First-principles data

compound & space group & case & method & remark & result & lab value \\
\hline
FeNi & P4/nmm & under biaxial strain of -2% in the (110) plane & DFT (PBE) & - & magnetic moment 1.60 Bohr magnetons per atom & unstrained FeNi (alloy, Fm-3m): saturation moment per atom 1.64 μB (magnetic induction) \\
In5Sn & C2/m & +0.75% biaxial strain in the (010) plane & DFT (PBEsol) & - & DOS within ~0.2 eV of E$_{F}$ 0.475 states/eV per atom; strain energy 0.475 meV atom⁻¹; average of the two in-plane principal stresses (tension taken as positive) 0.352 GPa & - \\
Si$_{5}$Sn & P3m1 & fixed GeSi$_{5}$ cell & PET-OMat-S (machine-learned potential) & - & B$_{0}$ 103 GPa & - \\
rock salt ClLi & Fm$\bar{3}$m & under biaxial strain of +2.4% in the (110) plane & DFT (PBE) & doubtful & m$_{h}$* (harmonic average over directions) 1.180 m_0 & - \\
GePd$_{4}$Si & P$\bar{6}$m2 & - & optB86b-vdW & - & DOS within ~0.2 eV of E$_{F}$ 0.481 states/eV per atom & - \\
Ge$_{2}$SbScTe$_{5}$ & P3m1 & uniaxial [1$\bar{1}$00] strain of +1% & GLLB-SC & - & calculated energy gap 0.65 eV & - \\
Pb$_{5}$STe$_{4}$ & I4/mmm & +1.5% (001) biaxial strain, out-of-plane dimension fixed & GFN1-xTB (tight binding) & - & strain energy 10.16 meV atom⁻¹; average of the two in-plane principal stresses (tension taken as positive) 3.699 GPa & - \\
beta-tridymite SiO2 & P63/mmc & - & RPBE & without LO-TO splitting & top zone-centre optical mode 1199 cm⁻¹ & SiO2 (rutile (stishovite), P42/mnm): highest zone-centre phonon 967 cm⁻¹ (Raman scattering) \\
rock salt SbSc & Fm$\bar{3}$m & - & RPBE & - & DOS within ~0.2 eV of E$_{F}$ 0.180 states/eV per atom; average Fermi velocity 6.338 10⁵ m/s; G$_{Hill}$ 33.63 GPa; polycrystalline Young's modulus (Hill) 85.31 GPa; elastic stiffness coefficient c$_{11}$ 137.9 GPa; elastic stiffness coefficient c$_{12}$ 23.02 GPa & - \\
GeNb$_{3}$OS$_{4}$ & P$\bar{6}$m2 & - & CHGNet 0.3.0 (machine-learned potential) & - & lowest optical phonon frequency at Γ (imaginary shown as negative) 72.68 cm⁻¹ & - \\
MoFe2Al & Fm-3m & - & DFT (PBE) & doubtful: it includes the strain energy of another functional's geometry & formation energy from the elements -0.14 eV/atom & - \\
Pb$_{2}$S$_{4}$Se$_{2}$Ti & P$\bar{3}$m1 & - & optB88-vdW & - & DOS within ~0.2 eV of E$_{F}$ 0.478 states/eV per atom & - \\
HfO$_{8}$Zr$_{3}$ & I4/mmm & - & DFT (PBEsol) & doubtful: it includes the strain energy of another functional's geometry & formation energy from the elements -3.54 eV/atom & - \\
EuSe$_{2}$Zn & R$\bar{3}$m & - & LDA (VWN) & - & magnetic moment 1.74 Bohr magnetons per atom & - \\
Au$_{2}$GaInO$_{4}$ & C2/m & uniaxial [001] strain of -3% & DFT (r2SCAN) & - & unit-cell parameter a 12.50 angstrom; lattice parameter b 3.187 angstrom; cell parameter along the c axis 5.330 angstrom; crystal density 10.13 g/cm3; avg. NN distance r$_{NN}$ 2.030 angstrom; smallest first-neighbour distance of gallium 1.957 angstrom & - \\
AuGe$_{2}$Hg$_{2}$Pt & R$\bar{3}$m & - & DFT (r2SCAN) & doubtful: it includes the strain energy of another functional's geometry & formation energy from the elements 0.00 eV/atom & - \\
O$_{6}$ReW & P4/mmm & under 3 GPa & DFT (PBEsol) & - & relative volume variation -1.142 % & - \\
rock salt InP & Fm$\bar{3}$m & - & DFT (r2SCAN) & - & volume 20.7 A^3/atom & InP (F-43m): volume 25.03 Å³/atom (diffraction) \\
CdSeTeZn & R3m & - & DFT (PBEsol) & - & volume 28.1 A^3/atom & - \\
GeO$_{4}$Si & Cmmm & under biaxial strain of +3% in the (001) plane & GW (G0W0 from PBE) & - & calculated direct band gap 5.102 eV & - \\
TaWCo6 & P-6m2 & - & MACE-MPA-0 (machine-learned potential) & - & volume 11.9 A^3/atom & - \\
F$_{3}$Fe$_{2}$O & Cmcm & - & DFT (PBEsol) & not the ground state; doubtful & magnetic moment 1.50 Bohr magnetons per atom & - \\
AlGe$_{2}$O$_{6}$Ta & Fm$\bar{3}$m & - & DFT (r2SCAN) & - & calculated direct band gap 2.389 eV & - \\
TaNbO5 & P21/m & - & DFT (PBEsol) & - & calculated energy gap 2.04 eV & - \\
wurtzite CSi & - & under biaxial strain of -2% in the (11$\bar{2}$0) plane & MACE-MPA-0 (machine-learned potential) & - & lowest optical phonon frequency at Γ (imaginary shown as negative) 257.8 cm⁻¹ & - \\
AlGa$_{3}$P$_{4}$ & P$\bar{4}$3m & under biaxial strain of -3% in the (001) plane & PET-OMAD-S (machine-learned potential) & - & volume 19.6 A^3/atom & - \\
AlCdInO$_{4}$ & R3m & - & TPSS & doubtful: the differences between the cells may be largely numerical noise or rounding & electron effective mass 0.21 m_0 & - \\
FeV$_{3}$ & Fm$\bar{3}$m & - & DFT (PBEsol) & - & volume 11.9 A^3/atom & - \\
B$_{3}$N$_{2}$P & Cm & uniaxial strain ∥ [010]: +2.4%, transverse dimensions constant & GFN1-xTB (tight binding) & - & calculated energy gap 2.50 eV & - \\
Ga$_{4}$Ti$_{5}$ & P6$_{3}$/mcm & - & DFT (r2SCAN) & - & volume 15.9 A^3/atom & volume 16.21 Å³/atom (diffraction) \\
InAlPAs & P3m1 & - & DFT (PBE) & - & lowest optical phonon frequency at Γ (imaginary shown as negative) 67.43 cm⁻¹ & - \\
BGaIn$_{2}$Te$_{6}$ & P$\bar{6}$m2 & - & r²SCAN+rVV10 & - & DOS within ~0.2 eV of E$_{F}$ 0.347 states/eV per atom & - \\